DFT results

Within r2SCAN+rVV10, AlSb2Se2Br4 [P-1] is found to have a volume per atom of 31.3 Å³ per atom.
Cu2CdSiTeS3 [Cm] was studied in DD-r2SCANH with spin-orbit coupling, where its computed energy gap equals 1.86 eV.
Within DFT-r2SCAN, monoclinic AgAu5 [C2/m] is found to have a K0 of 145 GPa.
Within DFT-r2SCAN, orthorhombic ordered TaTe0.5S1.5 [Imm2] is found to have a volume per atom of 23.0 Å³ per atom.
Within r2SCAN+rVV10, Sb3Te [Cmcm] is found to have a magnetic moment per atom of 0.00 μB per atom.
Within DFT-r2SCAN, the point defect V_N[0] in sinoite (disilicon dinitride oxide) is found to have a vacancy-induced change in total magnetic moment of 1 μ_B.
Within DFT-r2SCAN, the (010) surface plane of orthorhombic Ca2N3P [Cmc21] (remark: perhaps lowered by a distortion) is found to have a specific surface energy of 1.09 J/m^2.
tetragonal AgCu4Sc5 [P4/mmm] was studied in r2SCAN+rVV10, where its volume per atom equals 17.3 Å³ per atom.
Within DFT-r2SCAN, hexagonal Ca2Ni6P3 [P-62m] is found to have a particle elongation (Gibbs–Wulff construction) of 1.7, a flatness of the crystal's equilibrium form of 1, a Wulff area fraction of the main facet family of 60 %, a ⟨γ⟩_Wulff of 1.12 J/m^2, a nanoparticle formation energy (size 5 nm) of -0.568 eV per atom and a sphericity of the equilibrium crystal shape of 0.91.
Within DFT-r2SCAN, hexagonal Nb3S6V [P6322] (remark: the magnetic order is undecided) is found to have a magnetic moment per atom of 0.00 μB per atom.
The (11-20) surface of hexagonal MnNiGa [P63/mmc] (slab: large) was studied in DFT-r2SCAN, where its ΔE_O* (r2SCAN) equals -0.649 eV.
Within DFT-HSE06, KV3O8 [P21/m] is found to have a computed Eg^dir of 3.64 eV. Measurements on it find a smallest direct gap of 2.23 eV (powder, diffuse reflectance).
Within DFT-r2SCAN, TaNb2W8 [C2/m] is found to have a volume per atom of 16.4 Å³ per atom.
Within DFT-r2SCAN, monoclinic Ir3O8Sr2 [C2/m] is found to have a volume per atom of 14.0 Å³ per atom.
orthorhombic GaGeLi4 [Amm2] was studied in DFT-r2SCAN, where its volume per atom equals 14.9 Å³ per atom.
Within r2SCAN+rVV10, the point defect V_Ge[0] in rhombohedral BiGeTe3 [R-3] (Ge-rich limit) is found to have a formation energy of 1.49 eV.
The (10-10) surface plane of hexagonal CaCuSb [P63/mmc] (slab: large) was studied in DFT-r2SCAN, where its ΔE_O* (r2SCAN) equals 0.16 eV.
Within DFT-r2SCAN, cubic CRu3Zr [Pm-3m] is found to have a modulus of rigidity (G) of 167 GPa and a Young's modulus of 417 GPa.
The point defect V_O[0] in tetragonal AlLiO4Ti [P4322] was studied in DFT-r2SCAN, where its vacancy-induced change in total magnetic moment equals 2 μ_B.
Within r2SCAN+rVV10, tetragonal AsSiTa [P4/nmm] is found to have a ΔHf of -0.57 eV per atom.
Within RPBE, the (001) surface of Y6Ir5 [Immm] is found to have an E_ads(H) from RPBE of -0.80 eV, an E_ads(Cl) from RPBE of -1.96 eV and a DFT-RPBE ΔΔE_ads(H − Cl) of 1.16 eV.
Within r2SCAN+rVV10, triclinic Ba16S32Sn7Ti [P1] is found to have a crystal density of 4.26 g/cc, a decomposition energy ΔEd (compound minus competing phases) of 2 meV atom⁻¹ and an atomisation energy per atom of 4.65 eV per atom.
Within DFT-r2SCAN, monoclinic OZn2Zr4 [C2/m] is found to have a crystal density of 6.92 g/cc, a decomposition energy ΔEd (compound minus competing phases) of 26 meV atom⁻¹, an atomisation energy per atom of 5.10 eV per atom and a DOS at EF of 0.87 per eV per atom.
Within r2SCAN+rVV10, tetragonal Bi4La2Zn [P-4m2] is found to have a modulus of rigidity (G) of 31 GPa and a Young's modulus of 80 GPa.